First-principles data

compound & space group & system & functional & remark & result & experiment \\
\hline
cubic perovskite CdCsF₃ & Pm3̄m, cubic & uniaxially strained by +2.4% along [001] & PBE+D3 & - & E$_{strained}$ − E$_{unstrained}$ 2.396 meV per atom; σ$_{uniaxial}$ (tensile > 0) 1.786 GPa & - \\
SrZrO$_3$ & Pm-3m, No. 221 & on the lattice of SrRuO3 & r²SCAN & - & calculated direct gap E$_g$,dir 4.206 eV & - \\
ordered Ga$_{0.25}$Sc$_{0.75}$N & P-43m, No. 215 & - & SevenNet-l3i5 (machine-learned potential) & - & softest optical mode frequency at q = 0 (negative if unstable) 187.9 cm^-1 & - \\
CdZnSn2O6 & R3 & - & MACE-MPA-0 (machine-learned potential) & - & softest optical mode frequency at q = 0 (negative if unstable) 101.0 cm^-1 & - \\
face-centered cubic Ta & - & - & revPBE & doubtful: it includes the strain energy of another functional's geometry & energy per atom referenced to the P42/mnm structure 234.5 meV per atom & - \\
SnSi6Ge7 & R3 & +0.8% biaxial strain in the (0001) plane & GGA-PBEsol & - & ε$_{zz}$ (z normal to the (0001) plane) -0.329 % & - \\
Pb$_2$FeTaO$_6$ & Fm-3m, No. 225 & +2% uniaxial strain along [111] & vdW-DF-C09 & not the ground state; doubtful: the gap is so narrow that the bands may be crossed or inverted & calculated band gap 0.10 eV & - \\
NiAs-type ScTe & - & +3% biaxial strain in the (0001) plane, other dimensions held & AM05 & - & density of electronic states g(E) within roughly 0.2 eV on either side of the Fermi level 0.811 states/eV per atom; E$_{strained}$ − E$_{unstrained}$ 17.03 meV per atom; half-trace of the in-plane stress tensor (compression negative) 3.483 GPa & - \\
ordered Sn$_{0.5}$Ge$_{0.25}$Si$_{0.25}$ & P-4m2, No. 115 & +0.5% biaxial strain in the (001) plane & PBE+D3 & - & volume 28.6 A^3/atom & - \\
W2Al & P42/mnm & +0.5% biaxial strain in the (110) plane & GGA-PBE & - & density of electronic states g(E) within roughly 0.4 eV on either side of the Fermi level 0.536 states/eV per atom; E$_{strained}$ − E$_{unstrained}$ 1.094 meV per atom; half-trace of the in-plane stress tensor (compression negative) 2.223 GPa & - \\
Y$_2$ScInN$_4$ & R3m, No. 160 & - & PET-MAD-S 1.6 (machine-learned potential) & - & VRH shear modulus G 104.0 GPa; polycrystalline Young's modulus (Hill) 258.2 GPa; C$_{11}$ 322.4 GPa; C$_{12}$ 95.15 GPa; C$_{13}$ 80.88 GPa; C$_{33}$ 339.6 GPa & - \\
In$_2$GaAs$_3$ & P3m1, No. 156 & - & GGA-PBEsol & - & density 5.495 g/cc; mean NN distance 2.543 Å; a 4.207 Å; unit-cell edge length c 10.34 Å; ⟨d⟩ from the As site to its 4 NNs 2.580 Å & - \\
zinc-blende InP & F-43m & - & GW (G0W0@PBE) & - & calculated band gap 1.30 eV & band gap 1.42 eV (zincblende, 0 K) \\
In$_3$GaSbBi$_3$ & Pmm2, No. 25 & +1% uniaxial strain along [100] & GGA-PBEsol & - & a 4.865 Å; unit-cell edge length b 4.808 Å; unit-cell edge length c 9.538 Å; density 8.656 g/cc; mean NN distance 3.056 Å; minimum first-shell coordination distance d$_{min}$ of Bi 3.057 Å & - \\
PdFe & R-3m & - & WC & - & magnetic moment per atom 1.59 μB per atom & PdFe (disordered fcc, Fm-3m): saturation moment per atom 1.5 μB (298 K, atomically disordered) \\
Sb$_2$Se$_2$Te & - & two-dimensional crystal & GGA-PBEsol & - & a 4.077 Å; mean NN distance 2.892 Å; thickness between the outermost atoms 6.929 Å; minimum first-shell coordination distance d$_{min}$ of Sb 2.792 Å; longest center-to-vertex distance in the Sb coordination polyhedron 2.982 Å & - \\
Dy$_2$FeAl & P6$_3$cm, No. 185 & - & GGA-PBE & - & a 7.673 Å; unit-cell edge length c 9.985 Å & - \\
Sc$_2$YAl$_3$N$_6$ & C2/m, No. 12 & - & PET-OMat-S (machine-learned potential) & - & softest optical mode frequency at q = 0 (negative if unstable) -192.9 cm^-1 & - \\
ordered Ge$_{0.5}$Si$_{2.5}$N$_4$ & Pm, No. 6 & +3% biaxial strain in the (001) plane & MACE-MPA-0 (machine-learned potential) & - & E$_{strained}$ − E$_{unstrained}$ 24.82 meV per atom; half-trace of the in-plane stress tensor (compression negative) 11.56 GPa & - \\
alpha-CdO₄S & - & biaxially strained by +3% in the (001) plane & PET-OMAD-S (machine-learned potential) & - & E$_{strained}$ − E$_{unstrained}$ 8.403 meV per atom; half-trace of the in-plane stress tensor (compression negative) 3.588 GPa & - \\
alpha-Zr & P63/mmc & - & revTPSS & - & volume 22.9 A^3/atom & volume 23.28 Å³/atom (diffraction) \\
HfZr3N4 & C2/m & - & PET-MAD-S 1.6 (machine-learned potential) & without LO-TO splitting & highest optical phonon frequency at Γ 499 cm^-1 & - \\
ordered W$_{0.75}$Mo$_{0.25}$O$_2$ & P-6m2, No. 187 & - & GGA-PBEsol & doubtful: it includes the strain energy of another functional's geometry & formation energy from the elements -2.03 eV atom⁻¹ & - \\
In$_2$GaAl$_3$N$_6$ & Cm, No. 8 & -2.25% biaxial strain in the (001) plane, other dimensions held & GGA-PBEsol & - & mean NN distance 1.915 Å; minimum first-shell coordination distance d$_{min}$ of N 1.845 Å; longest center-to-vertex distance in the N coordination polyhedron 2.133 Å & - \\